First-principles data

Q: What does PBE give for Fe₃Pt [Pm3̄n, cubic] (spin-unpolarized)?
A: The V/N is 12 A^3/atom.
Experiment gives Fe3Pt (Pm-3m) a volume of 14.49 Å³/atom (diffraction).

Q: What does r2SCAN+rVV10 give for PdSnTe [Pca21]?
A: The calculated density is 8.39 g/cm³, the E_hull (compound itself excluded from the hull) is 16 meV atom⁻¹, the cohesive energy of the solid is 3.92 eV atom⁻¹ and the density of states at the Fermi level is 0.171 per eV per atom.

Task: estimate the PBE result for VO(AsO4) [P4/n].
Answer: magnetic moment 0.0 μB per atom

Q: What does r2SCAN give for RbAuC₂ [P4/mmm, tetragonal]?
A: The formation energy is 0.1 eV atom⁻¹.

Q: What does HSE06 give for PbSnO₃ [P6₃22, hexagonal]?
A: The calculated direct band gap is 4.22 eV.
Experiment gives PbSnO3 (Fd-3m) a band gap of 2.8 eV (powder, UV-vis diffuse reflectance).

Task: estimate the an optimally tuned hybrid with spin-orbit coupling result for matlockite-type BiOI.
Answer: calculated band gap 2.3 eV
Experimentally, BiOI (P4/nmm) has a band gap of 1.74 eV (matlockite, indirect).

Q: What does r2SCAN+rVV10 give for AuTcF₇ [P1̄, triclinic]?
A: The calculated density is 5.52 g/cm³, the E_hull (compound itself excluded from the hull) is 16 meV atom⁻¹ and the cohesive energy of the solid is 3.70 eV atom⁻¹.

Task: estimate the r2SCAN result for TbRhSb [P6₃mc, hexagonal] (remark: 4f moments left out).
Answer: magnetic moment 0.0 μB per atom